First-principles data

With r2SCAN, we obtain for ThMn2GaSi (I4mm) a shear modulus of 67 GPa and a modulus of elasticity of 164 GPa. With r2SCAN, we obtain for the (02-21) surface of Fe3GaAl (R-3m) (remark: perhaps lowered by a distortion) an E_surf of 1.75 J/m^2. With r2SCAN, we obtain for GdAlO2 (P-3) a calculated density of 7.19 g/cm^3, an energy above the convex hull of competing phases of 94 meV per atom, a cohesive energy of 6.33 eV/atom and a D(EF) of 0.09 per eV per atom. Calculations on Ti4Mn5NiSi2 (Amm2) (double counting: fixed, bands: r2scan, kelvin: 600) with r2SCAN+DMFT at 600 K with a fixed double counting, paramagnetic yield a band gap of the paramagnetic state from DMFT of 0.0 eV, a largest long-lived local moment along one axis in paramagnetic DMFT of 0.80 μB and a maximum instantaneous local moment along a single axis (DMFT) of 2.17 μB. With r2SCAN+rVV10, we obtain for Nb2MoTe4 (I4/mmm) a maximum magnetic moment on an individual atom of 0.97 μB, a saturation magnetic polarisation Js of 0.00 T, an unsigned degree of spin polarisation at EF of 0.00 % and a lowest energy among non-FM spin configurations, referenced to FM of -16 meV per magnetic atom. Calculations on rhombohedral Bi2Se3 (R-3m) with rev-vdW-DF2 yield a total magnetic moment per atom of 0.00 Bohr magnetons per atom. With r2SCAN+U+rVV10, we obtain for V2O5 (P21/m) (without spin polarization) an E_f of -2.24 eV/atom. In the lab, V2O5 (Pmmn) shows a formation enthalpy of -1551 kJ/mol (powder, 298 K, standard enthalpy quoted from the CRC Handbook). With r2SCAN+U, we obtain for Ni4AlGeO8 (R3m) a bulk elastic modulus of 208 GPa. Calculations on the MnPt (112) surface (P4/mmm) with r2SCAN yield an E_surf of 2.07 J/m^2. Calculations on MoBO3 (R-3c) with r2SCAN yield a total magnetic moment per atom of 0.00 Bohr magnetons per atom. With r2SCAN, we obtain for SrCrCoPdP3 (Pc) a maximum magnetic moment on an individual atom of 2.44 μB. With r2SCAN+rVV10, we obtain for Mg2WSe4 (P2) an E_f of -1.02 eV/atom. Calculations on Ni5Cm4Hf5Ge4As2F10 (R3m) with HSE06 yield a calculated min. direct gap of 1.22 eV, a calculated density of 10.11 g/cm^3 and an energy above the convex hull of competing phases of 29 meV per atom. Calculations on Mg3Mn2N4 (P1) with r2SCAN yield a total magnetic moment per atom of 0.00 Bohr magnetons per atom. Calculations on Cu2MgO3 (Pmmn) with r2SCAN yield a total magnetic moment per atom of 0.00 Bohr magnetons per atom. Calculations on In2SiO3 (Cmc21) with r2SCAN yield an atomic volume of 16.5 Å³ per atom.